La₂Pt₃PdSn₂ in P3m1, No. 156 was studied in r²SCAN, where its density of states within about 0.2 eV of the Fermi level equals 0.529 states/eV per atom. Within r²SCAN, a Ga_Zn center (site 1 of 2) in MgCdZn₂Te₄ in I4̄, No. 82 (1 in every 8 substituted) is found to have a lattice constant a of 6.357 Å, a lattice constant c of 12.60 Å, a mean distance from the doped site to its 4 nearest neighbours of 2.795 Å and a change in volume per atom of 1.256 %. a (110)-oriented RhSbO₄ surface in I4₁md, No. 109 (11.6 Å thick) was studied in r²SCAN, where its ionization energy equals 6.48 eV. Within BEEF-vdW, a Sc_Nb center in Ta₂NbW₅ in P4̄m2, No. 115 (1 in every 4 substituted) is found to have a density of states within about 0.4 eV of the Fermi level of 0.653 states/eV per atom. Co2LiGe in P4/mmm was studied in HSE, where its density of states within about 0.4 eV of the Fermi level equals 0.276 states/eV per atom. Within r²SCAN, a (100)-oriented Cu₂GeSe₂Te surface in Imm2, No. 44 (8.1 Å thick) is found to have an ionization energy of 4.97 eV. In₃AlP₂Sb₂ in Cmm2, No. 35 was studied in r²SCAN, where its calculated widest gap near the Fermi level equals 0.458 eV and its calculated gap between filled and empty levels equals 0.458 eV. A neutral V_Ca center in CaC₆ in P6₃/mmc, No. 194 (Ca-rich environment, 42 atoms per supercell) was studied in GGA-PBEsol (remark: doubtful), where its formation energy equals 0.91 eV. Within GGA-PBEsol, PrAlGe in I4₁md, No. 109 is found to have a volume of 21.6 Å³/atom. In experiments on PrAlGe (I41md), the volume is 22.07 Å³/atom (diffraction). Within HSE, a (010)-oriented LiLa₂O₃H surface in Immm, No. 71 (9.3 Å thick) is found to have a calculated band gap of 2.94 eV. Within MN15, Sn₄S₇O in R3m, No. 160 (remark: doubtful: it includes the strain energy of another functional's geometry) is found to have an energy of mixing from SnS2 and SnO2 in the Fd-3m structure of 29.04 meV/atom. A S_O center (3-fold site) in AgPd₂AuO₄ in P2/m, No. 10 (1 in every 12 substituted) was studied in TM (remark: doubtful: it includes the strain energy of another functional's geometry), where its substitution energy equals 0.66 eV. A Fe_Ti center (8-fold site) in Ti₅Ge₃ in P6₃/mcm, No. 193 (1 in every 20 substituted) was studied in TM (remark: doubtful), where its net spin moment of the cell equals 2.765 μB. Within HSE, an Al_Cd center in BaCdOSe in P6₃mc, No. 186 (1 in every 8 substituted) is found to have a substitution energy of -0.65 eV. Within LDA, a (112̄0)-oriented HfZr₂N surface in R3̄m, No. 166 (4.8 Å thick) is found to have a density of states within about 0.2 eV of the Fermi level of 1.117 states/eV per atom. An In_Nb center in cubic double perovskite strontium aluminum niobate (1 in every 4 substituted) was studied in MS-PBEl (remark: doubtful: the moment doesn't fit the electron count, so bands are partly filled on this k-mesh), where its net spin moment of the cell equals 1.546 μB and its largest spin moment on one atom equals 0.123 μB. Within HSE, an In_Te center in KTeOF₃ in P2₁, No. 4 (dopant: In, 12.5%) is found to have a calculated gap between filled and empty levels of 3.476 eV, a net spin moment of the cell of 1 μB and a largest spin moment on one atom of 0.882 μB. a (100)-oriented SnHg₃Se₄ surface in I4̄2m, No. 121 (15.7 Å thick) was studied in WC, where its electron affinity equals 4.27 eV. Ca2V2O7 in C2/m was studied in HSE, where its mean electron effective mass equals 1.87 m_e. A N_S center (site 3 of 4) in Ti₂Sn₂S₅Se₃ in Cm, No. 8 (1 in every 10 substituted) was studied in GGA-PBEsol, where its density of states within about 0.4 eV of the Fermi level equals 0.283 states/eV per atom. MgTi₄InN₂ in P6̄m2, No. 187 was studied in r²SCAN, where its lattice constant a equals 3.073 Å and its lattice constant c equals 14.19 Å. KLi₂AsBr₆ in R3̄, No. 148 was studied in HSE, where its calculated band gap equals 3.98 eV. Within HSE12, a (010)-oriented ZrTi₄Ir surface in C2/m, No. 12 (9.0 Å thick) is found to have a work function of 4.18 eV. Within vdW-DF-cx, Nb₃V₂C₂N₃ in P3m1, No. 156 is found to have a density of states within about 0.4 eV of the Fermi level of 0.540 states/eV per atom. Within GGA-PBEsol, Al₄Co₄Ni₄CuAg₃ in Immm, No. 71 is found to have a mean distance from Ag to its 12 nearest neighbours of 2.612 Å. A neutral v_V center in VPd₂NiGe₂ in P4̄m2, No. 115 (24-atom supercell, elemental reference states) was studied in r2SCAN+rVV10 (remark: doubtful: it includes the strain energy of another functional's geometry), where its formation energy equals 0.38 eV. A neutral Cd vacancy (site 4 of 6) in MgCd6Se6Te in R3m (42-atom cell, from the pure elements) was studied in GGA-PBEsol, where its formation energy equals 3.38 eV. Within r2SCAN+D3(BJ)-ATM, a sheet of ZrBrCl in P2₁/m, No. 11 (1 ML) is found to have a calculated smallest direct gap of 0.700 eV. Within r2SCAN+rVV10, Br substituting for O in GeO in Pca21 (1 in 16) is found to have a net spin moment of the cell of 1 μB and a largest spin moment on one atom of 0.112 μB. GeSi7 in Pmn21 was studied in LAK, where its calculated widest gap near the Fermi level equals 1.073 eV and its calculated gap between filled and empty levels equals 1.073 eV. A neutral Ti vacancy in orthorhombic TiNiSi in Pnma (24-atom cell) was studied in HISS, where its density of states within about 0.4 eV of the Fermi level equals 0.387 states/eV per atom. In substituting for Ge (next to 4 Cu and 4 V) in ZrVCu2Ge4 in P4mm (1 in 16) was studied in r2SCAN+SOC (remark: doubtful: it includes the strain energy of another functional's geometry), where its substitution energy equals 0.51 eV.